r2SCAN run on Ta2Nb4CN2 (#5), uniaxial strain ε = -0.5% along [001] finished: V/N = 13.5 Å³/atom
PBEsol run on rock-salt ZrN (Fm-3m), at 5 GPa finished: V/N = 11.6 Å³/atom [experiment: ZrN (Fm-3m) at ambient pressure: volume 11.99 Å³/atom (diffraction)]
SevenNet-l3i5 (machine-learned potential) run on Ba4SbNbS8 (C2/m), -1.2% uniaxial strain along [010] finished: V/N = 28.4 Å³/atom
SevenNet-0 (machine-learned potential) run on GaC2N (#17) (remark: doubtful: it relaxed to a cell whose proportions differ from the given one's by over 8%) finished: V/N = 8.3 Å³/atom